Calculated properties

Cd3Lu2Y (space group P-3m1, trigonal)
functional: r²SCAN
E_form: -0.37 eV/atom

BiRbFr2H2F4 (space group I4/mmm, tetragonal)
functional: r2SCAN+D3(BJ)
volume: 23.5 A^3/atom

CdSiN2 (space group I-42d)
functional: r²SCAN
Hill shear modulus: 96.47 GPa
E_VRH: 248.1 GPa
C11: 311.4 GPa
C12: 126.4 GPa
C13: 159.9 GPa

Ga3InP4 (space group R3m, rhombohedral), on the lattice of InGa3As4
functional: GGA-PBEsol
remark: without LO-TO splitting
highest-frequency Γ mode without LO–TO splitting: 328 1/cm

Zn3MgSe4 (space group P-43m, cubic)
functional: GGA-PBEsol
hole effective mass mh* harmonically averaged over directions: 0.275 m_e
Hill shear modulus: 23.85 GPa
E_VRH: 63.25 GPa
max. Γ phonon freq. (computed cell): 298.3 1/cm
energy of mixing ΔE_mix (reference states: ZnSe and MgSe, both in space group F-43m): 12.61 meV atom⁻¹
polycrystalline Poisson's ratio ν (Hill average): 0.326

Ca3PCl3 (space group Cmmm)
functional: BEEF-vdW
volume: 27.1 A^3/atom
lab value: Ca3PCl3 (Pm-3m): volume 26.22 Å³/atom (diffraction)

Co2Sr2OSe2F2 (space group I4/mmm, tetragonal), at 12 GPa
functional: r²SCAN
remark: doubtful
DOS near EF (about ±0.2 eV): 0.247 states/eV per atom

ZnO (space group F-43m, cubic), -2.4% uniaxial strain along [110], other dimensions held
functional: HSE
calculated lowest direct bandgap: 2.392 eV
strain-induced change in total energy: 4.932 meV atom⁻¹
uniaxial stress (+ tensile, − compressive): -5.565 GPa
lab value: unstrained ZnO (zinc blende, F-43m): band gap 3.27 eV

Sn2Ir2Mg (space group P-3m1, trigonal)
functional: MS0
volume: 18.5 A^3/atom

Sr2C3 (space group Pnnm, orthorhombic)
functional: HSE
calculated lowest direct bandgap: 2.358 eV

Rh3ZrB (space group Pm-3m, cubic)
functional: PBEsol+DMFT
long-time d-shell moment in the paramagnet (maximum over sites): 0.000 Bohr magnetons
highest instantaneous on-site magnetic moment of the d electrons: 1.213 Bohr magnetons

SnMoW (space group I4/mmm, tetragonal), +1% biaxial strain in the (001) plane, other dimensions held
functional: r²SCAN
lowest zone-center optical phonon frequency (negative if imaginary): 64.58 1/cm

Si4Ge3Sn (space group Cm, monoclinic)
functional: r²SCAN
lattice constant a: 14.36 angstrom
cell length b: 4.008 angstrom
c: 6.557 angstrom
D_calc: 3.968 g cm⁻³
mean nearest-neighbor separation: 2.406 angstrom
cell angle beta (conventional cell): 95.46 deg

MgS (space group R3m, rhombohedral)
functional: DFT-LDA
volume: 21.9 A^3/atom
lab value: MgS (Fm-3m): volume 17.61 Å³/atom (diffraction)

wolframite-type MoNiO4, +2.4% uniaxial strain along [100]
functional: HSEsol
remark: not the ground state
calculated energy band gap: 2.91 eV
lab value: unstrained MoNiO4 (P2/c): band gap 1.7 eV (polycrystal, 295 K, optical reflectance edge)

CuBeGe2As4 (space group I-42m, tetragonal)
functional: HSE
calculated energy band gap: 0.00 eV